First-principles data

Calculations on VNbO4 [Imm2] with optB88-vdW yield a magnetization M of 0.33 μB per atom. With DFT (PBE), we obtain for the point defect V(Nb)[0] (next to 6 Te) in NbSeTe [P-6m2, #187] (24 atoms per supercell) a N(E) within ~0.4 eV of EF of 0.618 states/eV per atom. Experimentally, undoped BN (P-6m2) has an optical gap of 6.04 eV (deep-UV cryogenic micro-photoluminescence of the exciton). Calculations on a neutral B vacancy (site 2 of 2) in BN [P-6m2] (36-atom cell) with DFT-LDA (remark: doubtful: the moment doesn't fit the electron count, so bands are partly filled on this k-mesh) yield a calculated largest energy gap near the Fermi level of 3.565 eV and a calculated HOMO-LUMO gap of 0.000 eV. Calculations on VTiO4 [Cmmm, #65] with DFT (PBEsol) yield a N(E) within ~0.2 eV of EF of 0.461 states/eV per atom, a spin polarisation of the electronic states near the Fermi level of 97.36 % and a maximum atom-resolved spin moment of 0.735 Bohr magnetons. Experiment gives MgI2 (P-3m1) a formation enthalpy of -364 kJ/mol (298 K). Calculations on CdI2-type MgI2 [P-3m1] with PBE+D3(BJ) yield a heat of formation of -1.39 eV per atom. Calculations on ordered Cs0.5K0.5Cl [Cmcm, #63] with DFT (r2SCAN) yield a unit-cell edge length a of 4.335 Å, a length of lattice vector b of 21.82 Å, a cell parameter along the c axis of 6.062 Å, a D_calc of 2.814 g/cm^3, an average nearest-neighbor distance of 3.155 Å and an average distance from Cs to its 8 nearest neighbors of 3.654 Å. Calculations on the point defect Cd(Te)[0] in Cd2Zn2Se2TeS [P3m1, #156] (32 atoms per supercell) with PBE0@PBE yield a calculated largest energy gap near the Fermi level of 1.437 eV and a calculated HOMO-LUMO gap of 0.428 eV. Calculations on TaPtSe4 [C2/c] with DFT (r2SCAN) yield a N(E) within ~0.4 eV of EF of 0.491 states/eV per atom. Calculations on MgZnF4 [Cmmm] with SevenNet-l3i5 (machine-learned potential) yield a heat of formation of -2.96 eV per atom. Calculations on the (100) surface plane of TiMo5 [P2/m, #10] (8.3 Å slab) with DFT (PBE) yield a N(E) within ~0.2 eV of EF of 0.993 states/eV per atom. Calculations on ordered In0.8Al0.2As [I-4m2, #119] with DFT (PBEsol) yield a heat of formation of -0.23 eV per atom. Calculations on HfZrCl8 [P2] with MACE-MPA-0 (machine-learned potential) (remark: doubtful: it includes the strain energy of another functional's geometry) yield a mixing energy relative to HfCl4 and ZrCl4 in the P2/c structure of -1.535 meV/atom.